formula & symmetry & case & theory & remark & volume [Å³ per atom] & measured \\
\hline
Rh2In3 & P-3m1 & - & LDA & - & 18.4 & - \\
RbIrSe2 & R-3m & - & PBEsol & - & 23.4 & - \\
Zn3S2Te & I-4m2 & +2.4% biaxial strain in the (001) plane & PET-OMat-S (machine-learned potential) & - & 23.6 & - \\
NbO & Pm-3m & under biaxial strain of +1% in the (110) plane & PBEsol & - & 12.4 & unstrained NbO (Pm-3m): volume 12.44 Å³/atom (diffraction) \\
zinc-blende InP & F-43m & -2% biaxial strain in the (110) plane & HSE06 & - & 25.0 & unstrained InP (F-43m): volume 25.03 Å³/atom (diffraction) \\
Hg$_{2}$Ge$_{2}$P$_{3}$As & C2 & - & HSEsol & - & 22.3 & - \\
BaMg$_{2}$O$_{3}$ & Immm & - & r2SCAN & - & 13.2 & - \\
VAl$_{2}$ & P6/mmm & - & HSE06 & - & 14.4 & - \\
HfPdAgSi$_{2}$ & I-4m2 & - & PET-OMat-S (machine-learned potential) & - & 16.3 & - \\
AuMn$_{2}$Zn & I-4m2 & - & r2SCAN+rVV10 & not the ground state & 15.1 & - \\
YPdRhGe$_{2}$ & I-4m2 & - & HSE06 & - & 17.6 & - \\
BaCaBiBr & R-3m & - & PBEsol & - & 38.2 & - \\
AgCuIn$_{2}$Te$_{4}$ & I-42m & under biaxial strain of +2% in the (001) plane & LDA & - & 30.8 & - \\
Pd$_{6}$InSn & Fm-3m & - & PBEsol & - & 15.7 & - \\
CaZn$_{2}$Al$_{2}$ & P4/nmm & - & BEEF-vdW & - & 19.9 & - \\
ScPo & P6$_{3}$/mmc & - & PBEsol & doubtful: it relaxed to a cell whose proportions differ from the given one's by over 8% & 26.9 & volume 26.50 Å³/atom (diffraction) \\
ordered Sn$_{0.2}$Ge$_{0.6}$Si$_{0.2}$ & Imm2 & - & HSE06 & - & 24.5 & - \\
Au$_{2}$Al$_{2}$SeS$_{3}$ & P1 & - & rMS-RPBEl & - & 20.0 & - \\
CaAl$_{2}$TiO$_{6}$ & R-3 & - & r2SCAN & - & 11.7 & - \\
SrNi2As2 & I4/mmm & - & PBEsol & - & 17.1 & - \\
RbO$_{2}$F$_{2}$ & C2/m & - & AM05 & doubtful: it relaxed to a cell whose proportions differ from the given one's by over 8% & 22.2 & - \\
RbTlGeCl$_{5}$Br & Imm2 & - & PET-MAD-S 1.6 (machine-learned potential) & - & 27.8 & - \\
CoMo3 & Immm & -0.5% uniaxial strain along [001] & r2SCAN+rVV10 & - & 14.5 & - \\
Ba$_{2}$CuZnAl$_{2}$ & P-6m2 & - & r2SCAN & - & 28.9 & - \\